Calculated properties

Experiment gives Fe3Ga (Fm-3m) an ordered moment of 2.18 μB (for Fe, 298 K, site D). Within PBEsol, D03 Fe$_{3}$Ga is found to have a N(E) within ~0.2 eV of E$_{F}$ of 0.935 states/eV per atom, a mean carrier speed at the Fermi energy of 2.552 10⁵ m/s, a spin polarization P close to the Fermi level of -44.27 % and a highest spin magnetic moment among all atomic sites of 2.435 μ_B.
MnAu$_{3}$B$_{2}$C$_{2}$ in P$\bar{6}$m2 (at the lattice parameters of MnRh$_{3}$B$_{2}$C$_{2}$) was studied in LDA, where its N(E) within ~0.2 eV of E$_{F}$ equals 0.420 states/eV per atom, its spin polarization P close to the Fermi level equals -8.76 % and its highest spin magnetic moment among all atomic sites equals 0.875 μ_B.
Measurements on PtFe3 (Pm-3m) find an ordered moment of 2.7 μB (for Fe). Within rSCAN, PtFe$_{3}$ in P4/mmm is found to have a N(E) within ~0.2 eV of E$_{F}$ of 0.679 states/eV per atom, a spin polarization P close to the Fermi level of -65.04 % and a highest spin magnetic moment among all atomic sites of 3.048 μ_B.
rock salt titanium(IV) carbide in Fm$\bar{3}$m (biaxially strained by +0.75% in the (001) plane) was studied in PW91, where its N(E) within ~0.2 eV of E$_{F}$ equals 0.148 states/eV per atom.
Co$_{2}$Pt$_{3}$PdSi$_{3}$ in Amm2 was studied in AM05, where its N(E) within ~0.2 eV of E$_{F}$ equals 0.737 states/eV per atom, its spin polarization P close to the Fermi level equals -72.81 % and its highest spin magnetic moment among all atomic sites equals 1.077 μ_B.
Co$_{2}$Ag in I4/mmm (biaxially strained by -3.6% in the (001) plane) was studied in PBEsol, where its N(E) within ~0.2 eV of E$_{F}$ equals 0.863 states/eV per atom, its mean carrier speed at the Fermi energy equals 3.626 10⁵ m/s, its spin polarization P close to the Fermi level equals -61.35 %, its highest spin magnetic moment among all atomic sites equals 1.568 μ_B, its energy difference ΔE with respect to the unstrained lattice equals 18.02 meV per atom and its direction-averaged in-plane stress σ$_{ip}$ (positive for tension) equals -7.130 GPa.
Measurements on GdGa (Cmcm) find an ordered moment of 6.7 μB (for Gd, give or take 0.4, at 3.6 K, by neutron diffraction, on a powder). Within PBEsol, GdGa in Cmcm (biaxially strained by +1% in the (001) plane, cell otherwise fixed) is found to have a N(E) within ~0.2 eV of E$_{F}$ of 0.829 states/eV per atom, a mean carrier speed at the Fermi energy of 2.871 10⁵ m/s, a spin polarization P close to the Fermi level of -2.57 %, a highest spin magnetic moment among all atomic sites of 6.918 μ_B, an energy difference ΔE with respect to the unstrained lattice of 1.811 meV per atom and a direction-averaged in-plane stress σ$_{ip}$ (positive for tension) of 1.400 GPa.
Ga$_{3}$NAs$_{2}$ in P3m1 (uniaxially strained by -0.5% along [0001]) was studied in PBE, where its N(E) within ~0.2 eV of E$_{F}$ equals 0.102 states/eV per atom, its energy difference ΔE with respect to the unstrained lattice equals 0.253 meV per atom and its σ$_{uniaxial}$ (tensile > 0) equals -0.730 GPa.
Within PBEsol, Ti2W2Cu in Cm (+2% uniaxial strain along [010]) is found to have a N(E) within ~0.2 eV of E$_{F}$ of 1.007 states/eV per atom, an energy difference ΔE with respect to the unstrained lattice of 2.017 meV per atom and a σ$_{uniaxial}$ (tensile > 0) of 2.324 GPa.
Within PBE, Sr2RuSnO6 in I4/m (at 5 GPa) is found to have a N(E) within ~0.2 eV of E$_{F}$ of 0.488 states/eV per atom, a spin polarization P close to the Fermi level of -99.86 % and a highest spin magnetic moment among all atomic sites of 1.315 μ_B.
Experiment gives W (Im-3m) a plasma energy of 6.4 eV. Experiment gives W (Im-3m) a product of resistivity and mean free path of 10.1 10⁻¹⁶ Ω m² (film, by Fuchs' model, Fuchs-Sondheimer fit of resistivity against thickness). alpha-wolfram was studied in PBE, where its N(E) within ~0.2 eV of E$_{F}$ equals 0.448 states/eV per atom, its mean carrier speed at the Fermi energy equals 7.988 10⁵ m/s, its polarization-averaged intraband plasma energy equals 7.412 eV and its ρ$_{0λ}$ averaged over transport directions equals 8.586 10⁻¹⁶ Ω m².
MnCuInAl in P4mm was studied in r²SCAN, where its N(E) within ~0.2 eV of E$_{F}$ equals 0.378 states/eV per atom, its mean carrier speed at the Fermi energy equals 5.801 10⁵ m/s, its spin polarization P close to the Fermi level equals -36.96 % and its highest spin magnetic moment among all atomic sites equals 3.286 μ_B.